With PBEsol0, we obtain for antifluorite Li2O a calculated largest eigenvalue gap in the neighborhood of the Fermi level of 7.271 eV and a calculated gap between the highest occupied and lowest unoccupied levels of 7.271 eV. When it is measured, the band gap is 8.0 eV.

Calculations on Ge substituting for P in In2GaPAs2 [P1] (1 in 6) with r2SCAN+SOC (remark: doubtful: it includes the strain energy of another functional's geometry) yield an energy of substitution of 1.52 eV.

With DFT-HSE06, we obtain for BaCuSnSb [P21/m] a near-Fermi-level density of states (DOS, window half-width ≈ 0.4 eV) of 0.314 states/eV per atom.

With r2SCAN+rVV10, we obtain for a neutral Mn vacancy in MnHgSe2 [P63/mmc] (32-atom cell) a near-Fermi-level density of states (DOS, window half-width ≈ 0.4 eV) of 0.346 states/eV per atom, a spin polarization around the Fermi energy of 24.99 %, a total spin moment per cell of 19.35 μ_B and a maximum atom-resolved spin moment of 3.394 μ_B.

With PBEsol+D3(BJ), we obtain for a 2D sheet of GaAlSe3 [C2/m] (2 monolayers) an EA of 4.47 eV.

Calculations on ScTi3Ni8 [R3m] with DFT-r2SCAN yield a calculated Eg of 0.00 eV.

Calculations on a Si-for-Sb substitution (Si(Sb)) in SnSbTe3 [P21/m] (on 1 of 8 sublattice sites) with DFT-HSE06 yield a near-Fermi-level density of states (DOS, window half-width ≈ 0.4 eV) of 0.354 states/eV per atom.

Calculations on Ba4PdAu(001) [C2/c] (12.7 Å thin film) with DFT-PBEsol yield a surface energy of 0.35 J/m^2.